First-principles data

CoNi3Al4 (#146), in the CoNi3Si4 lattice by BLYP -> mean density of states in a window of roughly ±0.2 eV centred on EF 0.611 states/eV per atom
titanium monosilicide (#65), uniaxially strained by +2% along [100], zero transverse strain by PBE (remark: without LO-TO splitting) -> highest-frequency Γ mode without LO–TO splitting 340 cm-1
ordered Hf0.25Ti0.75 (#44), uniaxial strain ε = +2.4% along [100] by PBEsol -> mean density of states in a window of roughly ±0.2 eV centred on EF 1.117 states/eV per atom, mean carrier speed at the Fermi energy 2.567 10⁵ m/s, E(ε) − E(0) 3.223 meV/atom, σ (uniaxial, tension positive) 2.097 GPa
Hf2Ti2CN3 (#8) by PBEsol (remark: doubtful: it includes the strain energy of another functional's geometry) -> formation energy from the elements -1.7 eV/atom
MgMnTe2 (Cm) by AM05 (remark: doubtful) -> electron effective mass m* 2.01 mₑ
silver sulphide (#225) by PBE+D3(BJ) (remark: without LO-TO splitting) -> highest-frequency Γ mode without LO–TO splitting 87 cm-1
wurtzite Si0.5Ge0.5, pressurized to 2 GPa by Tersoff (force field) -> mean atomic volume 21 A^3/atom
HfMoN2 (P4/mmm) by MS2 -> computed bandgap 0.0 eV
ordered SnS0.5Se1.5, nanosheet by HSE06@PBE (remark: doubtful) -> VBM depth below vacuum 6.4 eV
half-Heusler TaFeSb, uniaxially strained by +3% along [110], zero transverse strain by GLLB-SC -> computed bandgap 1.6 eV; vs experiment: unstrained TaFeSb (F-43m): band gap 0.53 eV (room-temperature FTIR reflectance)
Sc2InAlN4 (#47), pressurized to 20 GPa by PBEsol (remark: doubtful) -> mean high-frequency relative permittivity 10.61, polarization-averaged long-wavelength refractive index 3.258
HfNb2N3 (#164) by PET-MAD-S 1.6 (machine-learned potential) -> mean atomic volume 11 A^3/atom
Sc2In2GaN5 (#160), (0001) in-plane biaxial strain of +1%, no out-of-plane cell relaxation by PBEsol (remark: doubtful) -> reciprocal of the direction-averaged inverse hole effective mass 0.455 mₑ
VFeSb (#216) by PBE -> VRH Poisson's ratio 0.335, vL (polycrystal) 5.524 km s⁻¹, isotropic aggregate VS 2.753 km s⁻¹, Debye characteristic temperature from elastic data 363.7 K
TiMo3N4 (#164), -2% isotropic strain within the (0001) plane by LDA -> unit-cell edge length a 2.755 Å, unit cell dimension c 11.21 Å, calculated density 8.829 g/cm³, average nearest-neighbor distance 2.107 Å, shortest bond length from Ti to its first coordination sphere 2.128 Å, longest Ti bond length in the first coordination shell 2.128 Å
HfZrCr3N5 (#44), in the HfZrTi3N5 lattice by PBE -> mean density of states in a window of roughly ±0.2 eV centred on EF 0.305 states/eV per atom, spin polarization near EF -1.52 %, largest local magnetic moment (spin contribution) 2.730 μB